Calculated properties

TlTiF5 [Pnma] by G0W0 with the Bethe-Salpeter equation (from r2SCAN) (remark: estimated for the indirect exciton, with the direct one at 5.51 eV) → calculated optical gap by G0W0 and the Bethe-Salpeter equation 5.25 eV
orthorhombic magnesium tetraborate [Cmcm, orthorhombic] by G0W0 with the Bethe-Salpeter equation (from r2SCAN) (remark: estimated for the indirect exciton, with the direct one at 9.71 eV) → calculated optical gap by G0W0 and the Bethe-Salpeter equation 9.58 eV
MgInGaSe4 [I-4] by G0W0 with the Wannier-Mott model (from r2SCAN) (remark: with the binding by the Wannier-Mott model) → calculated optical gap by G0W0 and the Bethe-Salpeter equation 2.93 eV, energy of the lowest direct exciton by G0W0 and the Bethe-Salpeter equation 2.93 eV
orthorhombic AlBe<sub>2</sub>PN<sub>4</sub> [Pmn2<sub>1</sub>, orthorhombic] by G0W0 with the Bethe-Salpeter equation (from r2SCAN) (remark: estimated for the indirect exciton, with the direct one at 7.16 eV) → calculated optical gap by G0W0 and the Bethe-Salpeter equation 7.02 eV
β-trilithium phosphate by G0W0 with the Bethe-Salpeter equation (from r2SCAN) (remark: estimated for the indirect exciton, with the direct one at 8.72 eV) → calculated optical gap by G0W0 and the Bethe-Salpeter equation 8.59 eV [experiment: Li3PO4 (Pnma): optical gap = 8.37 eV (single crystal, 78 K, optical absorption edge at K = 100 cm-1)]
SrLa2MoO7 [P21/c] by G0W0 with the Bethe-Salpeter equation (from r2SCAN) → calculated optical gap by G0W0 and the Bethe-Salpeter equation 3.34 eV, energy of the lowest direct exciton by G0W0 and the Bethe-Salpeter equation 3.36 eV, calculated binding energy of the exciton that the optical gap counts 1.00 eV
rhombohedral CaSrSi<sub>2</sub>F<sub>12</sub> [R-3m, rhombohedral] by G0W0 with the Bethe-Salpeter equation (from r2SCAN) → calculated optical gap by G0W0 and the Bethe-Salpeter equation 11.64 eV, calculated binding energy of the exciton that the optical gap counts 1.28 eV
rhombohedral LaAlO3 [R-3c] by G0W0 with the Bethe-Salpeter equation (from r2SCAN) (remark: estimated for the indirect exciton, with the direct one at 6.06 eV) → calculated optical gap by G0W0 and the Bethe-Salpeter equation 5.97 eV [experiment: band gap = 5.6 eV (single crystal, optical measurement)]
triclinic BeMg<sub>2</sub>Si<sub>3</sub>N<sub>6</sub> [P1, triclinic] by G0W0 with the Bethe-Salpeter equation (from r2SCAN) (remark: estimated for the indirect exciton, with the direct one at 6.57 eV) → calculated optical gap by G0W0 and the Bethe-Salpeter equation 6.33 eV
ferroelectric tin hypothiodiphosphate by G0W0 with the Bethe-Salpeter equation (from r2SCAN) (remark: estimated for the indirect exciton, with the direct one at 3.11 eV) → calculated optical gap by G0W0 and the Bethe-Salpeter equation 3.02 eV
beta-lithium gallium oxide by G0W0 with the Bethe-Salpeter equation (from r2SCAN) → calculated optical gap by G0W0 and the Bethe-Salpeter equation 5.76 eV, energy of the lowest direct exciton by G0W0 and the Bethe-Salpeter equation 5.76 eV, calculated binding energy of the exciton that the optical gap counts 0.50 eV [experiment: band gap = 5.6 eV (orthorhombic)]
RbBaNbO4 [P4/nmm] by G0W0 with the Bethe-Salpeter equation (from r2SCAN) (remark: estimated for the indirect exciton, with the direct one at 3.04 eV) → calculated optical gap by G0W0 and the Bethe-Salpeter equation 2.82 eV
triclinic C<sub>28</sub>H<sub>26</sub>O<sub>4</sub>N<sub>8</sub>S<sub>14</sub> [P-1, triclinic] by G0W0 with the Bethe-Salpeter equation (from r2SCAN) (remark: estimated for the indirect exciton, with the direct one at 2.70 eV) → calculated optical gap by G0W0 and the Bethe-Salpeter equation 2.39 eV
orthorhombic potassium stannate [Pnma, orthorhombic] by G0W0 with the Bethe-Salpeter equation (from r2SCAN) → calculated optical gap by G0W0 and the Bethe-Salpeter equation 4.11 eV, energy of the lowest direct exciton by G0W0 and the Bethe-Salpeter equation 4.11 eV, calculated binding energy of the exciton that the optical gap counts 0.80 eV
C20H18O2N4 [P-1] by G0W0 with the Bethe-Salpeter equation (from r2SCAN) → calculated optical gap by G0W0 and the Bethe-Salpeter equation 1.70 eV, energy of the lowest direct exciton by G0W0 and the Bethe-Salpeter equation 1.70 eV, calculated binding energy of the exciton that the optical gap counts 0.36 eV, binding energy of the lowest singlet exciton on G0W0's levels 0.36 eV
tetragonal MgLiKTe<sub>2</sub> [I-4m2, tetragonal] by G0W0 with the Bethe-Salpeter equation (from r2SCAN) (remark: estimated for the indirect exciton, with the direct one at 3.83 eV) → calculated optical gap by G0W0 and the Bethe-Salpeter equation 3.67 eV
orthorhombic TlTeF<sub>5</sub> [Pnma, orthorhombic] by G0W0 with the Bethe-Salpeter equation (from r2SCAN) (remark: estimated for the indirect exciton, with the direct one at 6.72 eV) → calculated optical gap by G0W0 and the Bethe-Salpeter equation 6.23 eV
TlBaF5 [C2/c] by G0W0 with the Bethe-Salpeter equation (from r2SCAN) → calculated optical gap by G0W0 and the Bethe-Salpeter equation 5.09 eV, energy of the lowest direct exciton by G0W0 and the Bethe-Salpeter equation 5.16 eV, calculated binding energy of the exciton that the optical gap counts 1.00 eV
trigonal Si<sub>2</sub>O<sub>3</sub>F<sub>2</sub> [P321, trigonal] by G0W0 with the Bethe-Salpeter equation (from r2SCAN) (remark: estimated for the indirect exciton, with the direct one at 9.32 eV) → calculated optical gap by G0W0 and the Bethe-Salpeter equation 9.09 eV
BaPdO2 [Cmcm] by G0W0 with the Bethe-Salpeter equation (from r2SCAN) (remark: estimated for the indirect exciton, with the direct one at 1.92 eV) → calculated optical gap by G0W0 and the Bethe-Salpeter equation 1.26 eV
monoclinic C<sub>6</sub>H<sub>2</sub>O<sub>2</sub>N<sub>4</sub>Se<sub>9</sub>S<sub>2</sub> [C2, monoclinic] by G0W0 with the Wannier-Mott model (from r2SCAN) (remark: with the binding by the Wannier-Mott model) → calculated optical gap by G0W0 and the Bethe-Salpeter equation 2.17 eV, energy of the lowest direct exciton by G0W0 and the Bethe-Salpeter equation 2.27 eV
orthorhombic vanadium(V) oxide [Pnma, orthorhombic] by G0W0 with the Bethe-Salpeter equation (from r2SCAN) (remark: estimated for the indirect exciton, with the direct one at 2.63 eV) → calculated optical gap by G0W0 and the Bethe-Salpeter equation 2.48 eV [experiment: V2O5 (Pmmn): band gap = 2.24 eV (single crystal)]
monoclinic C<sub>18</sub>H<sub>16</sub>N<sub>4</sub>S<sub>2</sub> [P2<sub>1</sub>/c, monoclinic] by G0W0 with the Bethe-Salpeter equation (from r2SCAN) (remark: estimated for the indirect exciton, with the direct one at 1.74 eV) → calculated optical gap by G0W0 and the Bethe-Salpeter equation 1.45 eV
tetragonal GaInLi<sub>2</sub>Se<sub>4</sub> [I-4, tetragonal] by G0W0 with the Wannier-Mott model (from r2SCAN) (remark: with the binding by the Wannier-Mott model) → calculated optical gap by G0W0 and the Bethe-Salpeter equation 3.35 eV, energy of the lowest direct exciton by G0W0 and the Bethe-Salpeter equation 3.35 eV